ordered In$_{0.8}$Ga$_{0.2}$P (space group Cm, monoclinic), Pb$_{In}$ defect (site 4 of 4), site fraction 1/12
functional: PBEsol
calculated largest eigenvalue gap in the neighborhood of the Fermi level: 0.295 eV
calculated highest occupied to lowest unoccupied eigenvalue gap: 0.000 eV
observed: undoped In0.8Ga0.2P (alloy, F-43m): band gap 1.54 eV (single crystal, 300 K, direct, absorption)

ordered In$_{0.2}$Ga$_{0.4}$Al$_{0.4}$N (space group R3m, rhombohedral), O$_{N}$ defect (next to 3 Al and 1 Ga), O doping level: 6.67%
functional: WC
calculated largest eigenvalue gap in the neighborhood of the Fermi level: 0.480 eV
calculated highest occupied to lowest unoccupied eigenvalue gap: 0.000 eV

ordered ScIn$_{0.5}$Ga$_{0.5}$O$_{3}$ (space group R3, rhombohedral), Va$_{Sc}$[0] defect (site 2 of 2), supercell of 40 atoms
functional: HSE06
calculated largest eigenvalue gap in the neighborhood of the Fermi level: 2.488 eV
calculated highest occupied to lowest unoccupied eigenvalue gap: 1.662 eV
total spin moment per cell: 3 μ_B
maximum local spin moment: 0.665 μ_B

InAlN2 (space group R-3m)
functional: PBE+D2
calculated largest eigenvalue gap in the neighborhood of the Fermi level: 1.728 eV
calculated highest occupied to lowest unoccupied eigenvalue gap: 1.728 eV
observed: Al0.5In0.5N (alloy, wurtzite, P63mc): optical gap 2.56 eV (film, sputtered on sapphire, degenerate n-type 10^20-10^21 cm-3, Burstein-Moss shifted)

CdK$_{2}$O$_{6}$Se$_{2}$ (space group R$\bar{3}$m, rhombohedral), Al$_{Se}$ defect, site fraction 1/8
functional: HSE06@PBE
calculated largest eigenvalue gap in the neighborhood of the Fermi level: 4.181 eV
calculated highest occupied to lowest unoccupied eigenvalue gap: 0.821 eV
total spin moment per cell: 1 μ_B
maximum local spin moment: 0.171 μ_B
observed: undoped CdK2O6Se2 (R-3m): band gap 4.77 eV (powder, UV-vis diffuse reflectance)

Al$_{3}$NP$_{2}$ (space group P3m1, trigonal), Va$_{Al}$[0] defect (next to 3 N and 1 P), supercell of 24 atoms
functional: HSE06
remark: doubtful: the moment doesn't fit the electron count, so bands are partly filled on this k-mesh
calculated largest eigenvalue gap in the neighborhood of the Fermi level: 0.999 eV
calculated highest occupied to lowest unoccupied eigenvalue gap: 0.000 eV
total spin moment per cell: 1.998 μ_B
maximum local spin moment: 0.392 μ_B

InGa2AlO6 (space group R3)
functional: AM05
calculated largest eigenvalue gap in the neighborhood of the Fermi level: 2.461 eV
calculated highest occupied to lowest unoccupied eigenvalue gap: 2.461 eV

GdLuO$_{3}$ (space group P3m1, trigonal)
functional: HSE06
calculated largest eigenvalue gap in the neighborhood of the Fermi level: 5.843 eV
calculated highest occupied to lowest unoccupied eigenvalue gap: 5.843 eV
maximum local spin moment: 6.841 μ_B

ordered PbS$_{0.25}$Se$_{0.25}$Te$_{0.5}$ (space group Pmm2, orthorhombic), S$_{Te}$[0] defect (site 1 of 2), supercell of 32 atoms
functional: HSE06@PBE
calculated largest eigenvalue gap in the neighborhood of the Fermi level: 0.714 eV
calculated highest occupied to lowest unoccupied eigenvalue gap: 0.714 eV

2H-WSSe (space group P63mc)
functional: HSE06
calculated largest eigenvalue gap in the neighborhood of the Fermi level: 1.387 eV
calculated highest occupied to lowest unoccupied eigenvalue gap: 1.387 eV
observed: WSSe (P3m1): optical gap 1.9 eV (film, 1 layer, 0 K, photoluminescence)

β-germanium nitride
functional: PBE
calculated largest eigenvalue gap in the neighborhood of the Fermi level: 2.207 eV
calculated highest occupied to lowest unoccupied eigenvalue gap: 2.207 eV

F$_{2}$Fe$_{2}$O$_{8}$STe (space group C2, monoclinic)
functional: B3LYP
calculated largest eigenvalue gap in the neighborhood of the Fermi level: 3.822 eV
calculated highest occupied to lowest unoccupied eigenvalue gap: 3.822 eV
maximum local spin moment: 3.996 μ_B